Calculated properties

the calcium titanium fluoride CaTiF6 in Fm-3m (+2% biaxial strain parallel to (001)) was studied in r²SCANh, where its calculated bandgap energy equals 6.42 eV. Within DFT (PBEsol), CaLaGaSn in Amm2 is found to have a density of states within about 0.2 eV of the Fermi energy of 0.558 states/eV per atom, an avg. Fermi velocity vF of 3.003 10⁵ m/s, an arithmetic mean of the Voigt and Reuss shear moduli of 29.51 GPa, a Young's modulus (Voigt–Reuss–Hill average) of 74.35 GPa, a ν_VRH of 0.260 and a longitudinal sound speed in the polycrystalline material of 4.113 km s⁻¹. Within DFT (r2SCAN), CaTi2O4 in Cmcm (-0.5% biaxial strain in the (001) plane) is found to have a longest Ti bond length in the first coordination shell of 2.112 Å and an out-of-plane strain normal to (001) of 0.401 %. Within HSE03+SOC, the strontium gold arsenide SrAuAs in P-6m2 is found to have a density of states within about 0.2 eV of the Fermi energy of 0.173 states/eV per atom and an avg. Fermi velocity vF of 4.038 10⁵ m/s. Within MACE-MPA-0 (machine-learned potential), FeCu4S5 in I-4 is found to have an elastic tensor component C44 of 30.71 GPa, a ν_VRH of 0.373, a longitudinal sound speed in the polycrystalline material of 4.829 km s⁻¹, a transverse wave speed cT in a polycrystalline solid of 2.173 km s⁻¹ and an elastic-constant Debye temperature TD of 279.1 K. Within hybrid DFT (HSE06), intermetallic YPdAl5 in P4/mmm (uniaxially strained by +1% along [100]) is found to have a calculated bandgap energy of 0.00 eV. Within TM, tetradymite-type Bi2Te2Se in R-3m (+3% uniaxial strain along [11-20]) is found to have a calculated minimum direct energy gap of 0.210 eV. When unstrained Bi2Te2Se (kawazulite, rhombohedral tetradymite-type, R-3m) is measured, the band gap is 0.3 eV (single crystal, 295 K, infrared reflectance with Kramers-Kronig analysis). La5SeP4 in R-3m was studied in DFT (r2SCAN), where its formation energy per atom equals -1.96 eV per atom.